{"formula": "Sr2ZrTiO6", "sg": "P4mm", "case": "at 2 GPa", "xc": "GGA-PBEsol", "calculated energy gap [eV]": 2.55}
{"formula": "CoTa2O6", "sg": "P42/mnm", "case": "no spin", "expt.": "CoTa2O6 (trirutile, P42/mnm): band gap = 3.22 eV (powder, UV-Vis diffuse reflectance)", "xc": "PBEsol0", "calculated energy gap [eV]": 0.00}
{"formula": "MgNi3O4", "sg": "R-3m", "case": "+2.4% biaxial strain in the (11-20) plane", "xc": "GGA-PBEsol", "remark": "doubtful", "calculated energy gap [eV]": 0.66}
{"formula": "rutile NbO2", "sg": "P42/mnm", "case": "at 4 GPa", "expt.": "NbO2 (I41/a) at ambient pressure: band gap = 0.88 eV", "xc": "rSCAN", "calculated energy gap [eV]": 0.00}